Simulation summary

Task: estimate the r2SCAN+rVV10 result for K2MnS2 (space group Ibam).
Answer: volume 26 Å³/atom
Experimentally, it has a volume of 27.06 Å³/atom (diffraction).

Q: What does r2SCAN give for BeMoO4 (space group P6_3mc)?
A: The volume is 20 Å³/atom.

Task: estimate the r2SCAN+D4 result for Cl2O6 (space group Cc).
Answer: volume 14 Å³/atom

Q: What does r2SCAN give for As2Ge4ScV6 (space group P6/mmm)?
A: The volume is 15 Å³/atom.

Q: What does r2SCAN+rVV10 give for Y2Ac3Te3 (space group P63/mcm)?
A: The volume is 32 Å³/atom.

Task: estimate the r2SCAN+U+rVV10 result for Cr5Li13O18 (space group Fddd).
Answer: volume 8 Å³/atom

Task: estimate the HSEsol result for Br5PdRb2 (space group P4/mmm).
Answer: volume 34 Å³/atom

Task: estimate the r2SCANh result for CaN2Si (space group Ima2).
Answer: volume 12 Å³/atom
Measurements on CaN2Si (Pbca) find a volume of 12.11 Å³/atom (150 K, diffraction).

Q: What does r2SCAN+U give for CoO6Sr2Ti (space group Fm-3m)?
A: The volume is 11 Å³/atom.

Task: estimate the LDA result for Co3Th7 (space group P6_3mc).
Answer: volume 24 Å³/atom
As measured, it has a volume of 25.82 Å³/atom (diffraction).

Task: estimate the r2SCAN+rVV10 result for CrIMnSeTe (space group Pnma).
Answer: volume 26 Å³/atom

Task: estimate the r2SCAN result for Be4C3Nb (space group R-3m).
Answer: volume 8 Å³/atom